Computed values

compound, symmetry, case, functional, remark, calculated VBM–CBM gap [eV], expt.
ZnSe (zinc monoselenide), -, biaxially strained by +2% in the (111) plane, WC, -, 0.96, "unstrained ZnSe (F-43m): band gap = 2.67 eV (300 K, direct)"
MoSn2, P6_222, -, WC, -, 0.19, -
BAlAs2, Pmn21, -, DFT (PBEsol), -, 0.30, -
W2SSe3, P3m1, -, DFT-LDA, -, 0.82, -
Sb2Se2Te, -, "2D form, strained +0.75% along both in-plane axes", HSE06+D3(BJ), "doubtful: the step to a band edge, which was taken from another method's bands, may not hold here", 1.02, -
anduoite (ruthenium diarsenide), -, biaxially strained by +2% in the (001) plane, HSE06@PBE, -, 0.98, "unstrained RuAs2 (Pnnm): optical gap = 0.8 eV (powder, 295 K, approximate, diffuse reflectance)"
CsVBr3, P63/mmc, +1.5% biaxial strain in the (10-10) plane, HSE06+D3(BJ), not the ground state, 3.19, -
rutile-type zirconium(IV) oxide, -, -, HSE06@PBE, -, 5.53, ZrO2 (phase not stated): band gap = 5.8 eV
Mo2SeTe3, P-6m2, -0.5% biaxial strain in the (0001) plane, DFT-LDA, -, 0.33, -
Ga4TeSe2S, P3m1, -, PBE+D3(BJ), -, 0.61, -
InAlSb2, R3m, biaxially strained by -0.75% in the (0001) plane, DFT (PBEsol), -, 0.43, -
SnCdGe2N4, Cm, in the SnZnGe2N4 lattice, HSE06@PBE, -, 0.87, -
AlB5P6, P-62m, external pressure of 2 GPa, PBE0@PBE, -, 1.14, -
Hf5Al2C3, R-3m, -2.4% uniaxial strain along [11-20], DFT (PBE), -, 0.00, -
VNbO4, Cmmm, biaxially strained by +0.5% in the (001) plane, DFT (PBEsol), -, 0.00, -
hcp copper, -, initially HCP, DFT-LDA, -, 0.00, "Cu (Fm-3m): band gap = 0 eV (a metal, no gap)"
Mo2S3Se, P3m1, +1.5% uniaxial strain parallel to [1-100], DFT (PBE), -, 0.67, "Mo2S3Se (alloy, P63/mmc): optical gap = 1.79 eV (1 layer, photoluminescence)"
ZrSi2N4, Cc, -, HSE06@PBE, -, 3.07, -
Sc2InAl2N5, Immm, -1.5% uniaxial strain parallel to [100], DFT (PBEsol), -, 1.23, -
Y2Sc3N5, C2/m, "(100)-plane biaxial strain: +3%, cell clamped out of plane", DFT (PBEsol), -, 0.00, -
YSc2N3, P-3m1, +2% biaxial strain in the (10-10) plane, DFT-LDA, -, 0.00, -
SnO, Pmn21, +0.5% biaxial strain in the (010) plane, DFT-LDA, -, 1.24, "unstrained SnO (P4/nmm): band gap = 0.7 eV (indirect, approximate)"
Ce2GdO3, P-3m1, -, WC, -, 0.00, -
LiLu4AlSe8, F-43m, -, HSE06@PBE, -, 1.46, -
HfOsSi, P-62m, "under uniaxial strain of +2.4% in the [11-20] direction, other dimensions fixed", DFT (PBEsol), -, 0.00, -
h-scandium(III) nitride, P6_3/mmc, -1% uniaxial strain parallel to [0001], PBEsol0, -, 2.07, unstrained ScN (Fm-3m): band gap = 0.9 eV
Ti7C3N4, R3m, +1.5% biaxial strain in the (11-20) plane, r2SCAN meta-GGA, -, 0.00, -
Pt2GeSi, Pm, external pressure of 6 GPa, LAK, -, 0.00, -
CaGaGeH, P3m1, biaxially strained by +2% in the (0001) plane, HSE06@PBE, -, 0.80, -
Al2CS, R3m, +1% uniaxial strain parallel to [1-100], HSE06@PBE, -, 1.76, -
CoNi3Al4, P4/mmm, -, DFT (PBEsol), -, 0.00, -
CuAu-ordered Ga2AsP, -, biaxially strained by -4.5% in the (001) plane, DFT (PBEsol), -, 0.63, "unstrained GaP0.5As0.5 (alloy, F-43m): band gap = 2.05 eV"